Ta7HoO19 (P-6c2, #188), (0001) face by DFT-r2SCAN → surface energy 1.49 J/m²
In2CdSiAs4 (I-42m, #121) by AFQMC on cohesion (against r2SCAN) → change in cohesive energy on going from DFT to auxiliary-field QMC 0.07 eV atom⁻¹
Pd5P (C2/m, #12), (023) face by DFT-r2SCAN → surface energy 1.43 J/m²
Sr2RhO4 (I4/mmm) by DFT-r2SCAN → mean atomic volume 13.7 A^3/atom
Fe8Ga (I4/mmm) by DFT-r2SCAN → E(lowest non-altermagnetic order) − E(lowest altermagnetic order) -298.1 meV per magnetic atom
cryolite-type ScNa3Cl6 by DFT-HSE06 → calculated E_g (direct) 5.65 eV
Sc2Fe (P-1) by r2SCAN+DMFT at 600 K with a fixed double counting, paramagnetic → calculated paramagnetic-phase band gap from dynamical mean-field theory 0.0 eV, DFT+DMFT mass enhancement factor 1.30, Sommerfeld parameter γ per f.u. in dynamical mean-field theory (DMFT) 8.4 mJ/(mol K²), largest equal-time local moment ⟨m_z²⟩^(1/2) from dynamical mean-field theory (DMFT) 1.84 μ_B, maximum single-axis long-lived local moment of the paramagnetic phase from DMFT 0.40 μ_B
TiMnO3 (Pnma, #62) by DFT-r2SCAN → mean atomic volume 10.2 A^3/atom [experimental value: TiMnO3 (R-3): volume = 10.89 Å³/atom (diffraction)]